Simulation summary

r²SCAN predicts that Ca2CuO3 (No. 71) (uniaxial strain ∥ [001]: +0.5%) has a DOS within ~0.2 eV of EF of 0.117 states/eV per atom, an energy relative to the unstrained structure of 0.195 meV per atom and a longitudinal stress in uniaxial tension (+) or compression (−) of 1.059 GPa.
DFT-LDA gives BeMg4Se3Te2 (Imm2) a calculated energy gap of 1.84 eV.
Stillinger-Weber (force field) predicts that Cd3Hg2Se5 (No. 119) (uniaxial strain ∥ [100]: +2%) has a volume of 28.1 Å³ per atom.
HISS gives ScNbO4 (No. 88) (constrained to the LuNbO4 lattice) a calculated energy gap of 5.78 eV. In experiments on unstrained ScNbO4 (monoclinic wolframite-type, P2/c), the band gap is 4.8 eV (powder, UV-vis diffuse reflectance).
PET-MAD-S 1.6 (machine-learned potential) predicts that La3CdAl3Ge2 (No. 189) has a lowest zone-center optical phonon frequency (negative if imaginary) of 61.32 cm-1.
HSEsol gives Sc6YGaO12 (No. 148) a volume of 11.7 Å³ per atom.
WC gives YCuIn3 (No. 107) an enthalpy of formation of -0.25 eV atom⁻¹.
HSE gives CuAgCdSnSTe3 (No. 1) a me* of 0.09 m₀.